Calculated properties

Within rVV10, rocksalt hafnium nitride is found to have a stiffness matrix element C33 of 562 GPa, a stiffness matrix element C44 of 106 GPa and a stiffness matrix element C66 of 106 GPa. When it is measured, the C44 is 150 GPa (rock salt).
AgCd2GaS4 [Pmn21] was studied in B3LYP, where its heat of formation equals -0.75 eV atom⁻¹.
Within HSE06 hybrid DFT, yttrium gallium garnet (Y₃Ga₅O₁₂) [Ia3̄d, #230] is found to have a stiffness matrix element C33 of 286 GPa, a stiffness matrix element C44 of 95.3 GPa and a stiffness matrix element C66 of 95.3 GPa. Experimentally, it has a C44 of 95.5 GPa (garnet).
EuSe2 [I4/mcm] was studied in vdW-DF2, where its heat of formation equals -1.39 eV atom⁻¹.
Ga₂Na₂GeS₆ [Fdd2, #43] was studied in DFT (PBE), where its unit cell dimension a equals 12.652 Å, its unit-cell edge length b equals 22.982 Å and its lattice parameter c equals 7.461 Å. In experiments on it, a = 12.405, b = 22.73, c = 7.274 Å (single crystal, 293 K, single-crystal X-ray diffraction, on the paper's own axes).
α-strontium metasilicate was studied in r2SCAN0, where its computed band gap equals 7.54 eV.
δ-MoN [P63mc] was studied in r2SCAN+D3, where its heat of formation equals -0.57 eV atom⁻¹. When MoN (phase not stated) is measured, the formation enthalpy is -17 kcal/mol.
L12 Ni₃Fe [Pm3̄m, #221] was studied in r2SCAN+rVV10, where its net spin moment equals 1.32 μB per atom. Measurements on it find a saturation moment per atom of 1.183 μB (magnetic induction).
orthorhombic barium bromide [Pnma, #62] was studied in vdW-DF3-opt2, where its computed band gap equals 4.09 eV.
Within r2SCAN+D3, rocksalt lead selenide is found to have a stiffness matrix element C33 of 137 GPa, a stiffness matrix element C44 of 18.2 GPa and a stiffness matrix element C66 of 18.2 GPa. In the lab, it shows a C44 of 16.42 GPa (rock salt, 195.8 K).
ZrSiO4 [I41/amd] (on the r2SCAN structure) was studied in G0W0 from PBE, where its computed band gap equals 7.09 eV. In the lab, it shows a band gap of 7.1 eV (estimate from synchrotron-excited luminescence spectra).
Sc₅Si₃ [P6₃/mcm, #193] was studied in B3LYP, where its unit cell dimension a equals 7.907 Å and its lattice parameter c equals 5.898 Å. Experiment gives it a = 7.861, c = 5.812 Å (Mn5Si3 type).
Within revPBE+D3, Cd₁₂Ge₁₇B₈O₅₈ [P4̄, #81] is found to have a mean atomic volume of 11.3 Å³ per atom. In experiments on it, the volume is 11.02 Å³/atom (293 K, diffraction).
Ti₂Sm₂O₅S₂ [I4/mmm, #139] was studied in SCAN, where its mean atomic volume equals 15.2 Å³ per atom. Measurements on it find a volume of 15.22 Å³/atom (diffraction).
VAgCs₂S₄ [Fddd, #70] was studied in PBE0, where its heat of formation equals -1.12 eV atom⁻¹.
Within PBE0, ZnEu₂BaO₅ [Pnma, #62] is found to have a computed minimum direct band gap of 3.93 eV.